crystal; space group; functional; formation energy from the elements [eV/atom]; observed
1T-NbSe2; P-3m1; r2SCAN+rVV10; -1.0; -
PPoY2; R-3m; r²SCAN; -1.6; -
YRh4Ga3; R-3m; r²SCAN; -0.8; -
GaPd3Y4; Pmm2; r²SCAN; -0.9; -
AlCr3Nb2; R-3m; r²SCAN; 0.0; -
BCNb2; Cmcm; r²SCAN; -0.7; -
TaW7; P4/mmm; r²SCAN; -0.1; -
AlGe2YZn; P3m1; r²SCAN; -0.5; -
GdMgO4Sc; Pnma; r²SCAN; -3.5; -
MoOsTa2; Fm-3m; r²SCAN; -0.5; -
P2Rh2Sr; I4/mmm; r²SCAN; -1.1; -
Ba2CrO4; P2_1/c; r2SCAN+U; -2.8; -
GeTe4Zn2; I-42m; r²SCAN; -0.3; -
double perovskite InO6Sr2Ta; -; r²SCAN; -3.0; -
OsRu3; P6_3/mmc; r²SCAN; 0.0; -
TmCo2Ge2; I4/mmm; r²SCAN; -0.5; -
C3Ta2Zr; Immm; r²SCAN; -0.8; -
Fe3Ga2Mn3; Pmmm; r²SCAN; -0.1; -
CuAu-type copper indium disulfide; -; r²SCAN; -0.6; CuInS2 (I-42d): formation enthalpy = -0.5744 eV/atom
CdCu2Se4Si; Pmn2_1; r2SCAN+rVV10; -0.5; -
Y6IrSe5; C2/m; r2SCAN+rVV10; -1.9; -
cubic scandium dodecaboride; -; r²SCAN; -0.2; -
NbSeSCl2; P-1; r2SCAN+rVV10; -1.2; -
Ta5V; Cmmm; GGA-PBEsol; 0.0; -